{"compound": "La3Ag3Bi4", "space_group": "No. 220", "method": "r²SCAN", "average volume per atom [Å³ per atom]": 28.2}
{"compound": "AgCd3Ga5AlN6", "space_group": "No. 156", "method": "r²SCAN", "average volume per atom [Å³ per atom]": 13.6}
{"compound": "TcGe", "space_group": "No. 198", "method": "r²SCAN", "average volume per atom [Å³ per atom]": 14.5}
{"compound": "Cu2WSe4", "space_group": "I-42m", "method": "r2SCAN+rVV10", "average volume per atom [Å³ per atom]": 23.5}
{"compound": "Ga3Rh5O12", "space_group": "No. 1", "method": "r²SCAN", "average volume per atom [Å³ per atom]": 9.9}
{"compound": "Li2Pd", "space_group": "R-3m", "method": "optB86b-vdW", "average volume per atom [Å³ per atom]": 15.3, "expt.": "Li2Pd (P6/mmm): volume 14.02 Å³/atom (diffraction)"}
{"compound": "Cu4Si5S8", "space_group": "No. 82", "method": "HSE", "average volume per atom [Å³ per atom]": 26.5}
{"compound": "α-As2Te3", "space_group": "C2/m", "method": "rev-vdW-DF2", "average volume per atom [Å³ per atom]": 28.8, "expt.": "volume 28.35 Å³/atom (300 K, diffraction)"}
{"compound": "Rb5SnP3", "space_group": "P21/c", "method": "r2SCAN+rVV10", "average volume per atom [Å³ per atom]": 32.9}
{"compound": "Ho3Ni2TaO9", "space_group": "P21/c", "method": "r2SCAN+U", "average volume per atom [Å³ per atom]": 11.4}
{"compound": "Mg5Ga6O14", "space_group": "No. 2", "method": "r²SCAN", "average volume per atom [Å³ per atom]": 9.9}
{"compound": "BiIr2SbS2", "space_group": "P21", "method": "r²SCAN", "average volume per atom [Å³ per atom]": 19.2}